Simulation summary

According to DFT (LDA), MgGeO2 in R-3m has a calculated band gap of 0.93 eV.
At the DFT (r2SCAN) level, Ta3Ru2Al in P4/mmm shows a calculated band gap of 0.00 eV.
According to GW (G0W0 from LDA), 2H-SnS2 in P-3m1 (biaxially strained by -1.5% in the (0001) plane) has a calculated band gap of 2.18 eV. Experiment gives unstrained SnS2 (P-3m1) a band gap of 2.34 eV (indirect absorption edge at 5-300 K).
At the LAK level, wurtzite AlP in P63mc shows a calculated band gap of 2.67 eV. Measurements on AlP (sphalerite, F-43m) find a band gap of 2.5 eV (298 K).
According to hybrid DFT (HSE06), NbFeSb in F-43m has a calculated band gap of 1.27 eV. Experiment gives it a band gap of 0.51 eV (at an unstated temperature, from high-temperature transport measurements).
According to HSE06@PBE, Sr2PI in R-3m has a calculated band gap of 2.30 eV.
According to LDA (VWN), MoSi2-type Ti2Pd in I4/mmm (+1.5% biaxial strain in the (001) plane) has a calculated band gap of 0.00 eV.
At the DFT (r2SCAN) level, TiCoIr2 in P4mm shows a calculated band gap of 0.00 eV.
At the optB88-vdW level, w-AlN (under an applied pressure of 4.5 GPa) shows a calculated band gap of 4.49 eV. In the lab, AlN (P63mc) at ambient pressure shows a band gap of 6.02 eV.
At the HSE06@PBE level, half-Heusler LiMgAs shows a calculated band gap of 1.97 eV.
According to DFT-PBEsol, ordered Si0.5Sn0.5 in P-6m2 (remark: doubtful: the gap is so narrow that the bands may be crossed or inverted) has a calculated band gap of 0.06 eV.
At the DFT-PBEsol level, GaAl3N2As2 in P-4m2 shows a calculated band gap of 0.47 eV.